Computed values

TaSe2, isolated sheet
functional: LDA
density of states N(E) averaged over approximately E_F ± 0.2 eV: 0.795 states/eV per atom

ordered Mg0.5Zn0.5O (R-3m, #166), under uniaxial strain of -1% in the [0001] direction
functional: PBEsol
strain energy E_s: 0.880 meV/atom
uniaxial stress σ (positive in tension): -2.731 GPa

Cs2Cd2Sb2SeS5 (Cm, #8)
functional: LDA
average nearest-neighbor distance at the 4-coordinate Cd site: 2.533 Å

Pb2SeS (P4/mmm)
functional: CHGNet 0.3.0 (machine-learned potential)
mean atomic volume: 28.5 Å³/atom

ordered Si0.125Ge0.875 (Pmm2, #25)
functional: PBE
wavenumber of the lowest-lying optical phonon at the Brillouin zone centre (negative if imaginary): 73.32 cm⁻¹

MgSiO3 (C2/m), +2.25% uniaxial strain along [010]
functional: rigid-ion Morse (force field)
remark: without LO-TO splitting
highest Γ-point phonon frequency: 917 cm⁻¹
experiment: unstrained MgSiO3 (R-3): highest zone-centre phonon = 802 cm⁻¹ (powder, 293 K, Raman spectroscopy)

InAl3NAs3 (Cm, #8), (001) in-plane biaxial strain of +1%
functional: BLYP+D3
computed lowest direct bandgap: 0.677 eV

NbPtS4 (P2/m, #10), under 0.5 GPa pressure
functional: GFN1-xTB (tight binding)
computed band gap: 0.00 eV

ZrSi3O8 (P3m1, #156)
functional: r2SCAN
computed lowest direct bandgap: 5.041 eV

ordered InP0.25As0.75 (Cm, #8)
functional: r2SCAN
average nearest-neighbor distance at the 4-coordinate In site: 2.623 Å

L12 FeNi3 (Pm-3m)
functional: LDA
mean atomic volume: 10.2 Å³/atom
experiment: volume = 11.14 Å³/atom (diffraction)

Sn4SSeTe2 (P2/m, #10), (001) in-plane biaxial strain of -1.5%
functional: rev-vdW-DF2
mean atomic volume: 29.8 Å³/atom

MgCuO2 (P-6m2, #187), (0001)-plane biaxial strain: +2%, cell clamped out of plane
functional: r2SCAN
density of states N(E) averaged over approximately E_F ± 0.2 eV: 0.439 states/eV per atom
Fermi-surface average of v_F: 2.806 10⁵ m/s
mean in-plane stress σ_∥ (positive = tensile): 5.500 GPa

MgZn3O4 (Pm)
functional: rigid-ion Morse (force field)
relative energy vs. the Cm ordering with 42% heteroatomic pairs: -0.291 meV/atom

ordered GeS0.25Se0.75 (P4/mmm, #123)
functional: revTPSS
mean atomic volume: 21.4 Å³/atom

SrAuSi3 (I4mm), +2.25% biaxial strain in the (001) plane
functional: PBE+SOC
density of states N(E) averaged over approximately E_F ± 0.2 eV: 0.292 states/eV per atom